vdW-DF-cx gives A15 GaV<sub>3</sub> a longitudinal velocity of sound of 5.46 km/s, a v<sub>T</sub> of 1.61 km/s and a T<sub>D</sub> of 231 K. Experiment gives it a Debye temperature of 310 K (calorimetric, 0 K value, argon-quenched from 1250 °C).
BEEF-vdW predicts that rubidium-intercalated graphite (RbC<sub>8</sub>) has a longitudinal velocity of sound of 8.54 km/s, a v<sub>T</sub> of 5.22 km/s and a T<sub>D</sub> of 279 K. Experimentally, RbC8 (Fddd) has a Debye temperature of 361.9 K (calorimetric, low-temperature calorimetry).
revPBE predicts that CrSb2 (space group Pnnm) has a longitudinal velocity of sound of 4.18 km/s, a v<sub>T</sub> of 2.48 km/s and a T<sub>D</sub> of 283 K. Measurements on it find a Debye temperature of 281 K (orthorhombic marcasite, single crystal, calorimetric, heat capacity).
RPBE predicts that C40 VSi<sub>2</sub> has a longitudinal velocity of sound of 8.86 km/s, a v<sub>T</sub> of 5.59 km/s and a T<sub>D</sub> of 779 K. In the lab, VSi2 (P6422) shows a longitudinal speed of sound of 8.76 km/s (by ultrasonic measurement), a transverse speed of sound of 5.54 km/s (by ultrasonic measurement) and a Debye temperature of 660 K (calorimetric, low-temperature specific heat).
r²SCAN+rVV10 gives tetradymite-type Sb<sub>2</sub>Te<sub>2</sub>Se a longitudinal velocity of sound of 3.05 km/s, a v<sub>T</sub> of 1.80 km/s and a T<sub>D</sub> of 181 K.
AM05 gives CrP<sub>4</sub> (space group C2/c) a longitudinal velocity of sound of 8.39 km/s, a v<sub>T</sub> of 5.20 km/s and a T<sub>D</sub> of 692 K.
DFT (PBEsol) gives hexagonal ReB<sub>2</sub> a longitudinal velocity of sound of 7.58 km/s, a v<sub>T</sub> of 4.72 km/s and a T<sub>D</sub> of 740 K. Experiment gives it a Debye temperature of 738 K (polycrystal, 300 K, from elastic constants, resonant ultrasound spectroscopy).
MS2 gives CaMn2O4 (space group Pbcm) a longitudinal velocity of sound of 6.83 km/s, a v<sub>T</sub> of 3.97 km/s and a T<sub>D</sub> of 588 K.
PBE+D3 gives Na2Ti2Sb2O (space group I4/mmm) a longitudinal velocity of sound of 4.51 km/s, a v<sub>T</sub> of 2.39 km/s and a T<sub>D</sub> of 290 K. As measured, it has a Debye temperature of 209 K (calorimetric, low-temperature heat capacity fit).
OFR2 predicts that rock-salt VN (space group Fm-3m) has a longitudinal velocity of sound of 9.43 km/s, a v<sub>T</sub> of 5.14 km/s and a T<sub>D</sub> of 828 K. In experiments on it, the Debye temperature is 420 K (B1, calorimetric, computed per mole of metal atoms only, low-temperature specific heat).
r²SCAN+D3 predicts that paraelectric CsH<sub>2</sub>PO<sub>4</sub> has a longitudinal velocity of sound of 3.48 km/s, a v<sub>T</sub> of 1.84 km/s and a T<sub>D</sub> of 242 K.
rev-vdW-DF2 gives AuBe5-type ZrNi5 (space group F-43m) a longitudinal velocity of sound of 6.03 km/s, a v<sub>T</sub> of 3.22 km/s and a T<sub>D</sub> of 464 K. In the lab, it shows a Debye temperature of 485 K (AuBe5 type).
revPBE+D3 predicts that B<sub>4</sub>C (space group Cm) has a longitudinal velocity of sound of 14.1 km/s, a v<sub>T</sub> of 8.85 km/s and a T<sub>D</sub> of 1503 K. Experimentally, B4C (R-3m) has a longitudinal speed of sound of 14.04 km/s (polycrystal, ultrasonic) and a transverse speed of sound of 8900 m/s, or 8.9 km/s (300 K). Experimentally, B4C (rhombohedral, R-3m) has a Debye temperature of 1300 K.
OFR2 gives orthorhombic I a longitudinal velocity of sound of 2.14 km/s, a v<sub>T</sub> of 1.27 km/s and a T<sub>D</sub> of 106 K. In experiments on I (Cmce), the Debye temperature is 106 K (measured at about half the Debye temperature).
DFT-LDA predicts that Ni<sub>3</sub>La<sub>4</sub>O<sub>10</sub> (space group Cmce) has a longitudinal velocity of sound of 6.21 km/s, a v<sub>T</sub> of 3.14 km/s and a T<sub>D</sub> of 466 K. Experimentally, Ni3La4O10 (trilayer Ruddlesden-Popper, monoclinic P21/a, P21/c) has a Debye temperature of 450 K (single crystal, calorimetric, low-temperature heat capacity fit).
r²SCAN+D3 predicts that orthorhombic ZnSb (space group Pbca) has a longitudinal velocity of sound of 4.06 km/s, a v<sub>T</sub> of 2.36 km/s and a T<sub>D</sub> of 270 K. In the lab, it shows a longitudinal speed of sound of 3.912 km/s (300 K, Hill average of the ultrasonic elastic constants of Balazyuk et al.), a transverse speed of sound of 2.245 km/s (300 K, Hill average of the ultrasonic elastic constants of Balazyuk et al.) and a Debye temperature of 225 K (orthorhombic, 80 K).